Computed values

With r2SCAN+rVV10, we obtain for monoclinic SnBa4S5 (Cm) an average volume per atom of 31.2 A^3/atom.
Measurements on NdSb (Fm-3m) find a volume of 31.70 Å³/atom (diffraction). Calculations on NaCl-type NdSb with DFT (r2SCAN) yield an average volume per atom of 32.8 A^3/atom.
Calculations on galena (PbS) with DFT (r2SCAN) yield a ΔE (zinc blende − this structure) of 249 meV atom⁻¹.
With DFT (r2SCAN), we obtain for tetragonal ZrCa2F8 (I-42m) a crystallographic density Dx of 3.54 g cm⁻³, an energy relative to the most stable decomposition products of 35 meV atom⁻¹ and a cohesive energy Ec of 5.68 eV per atom.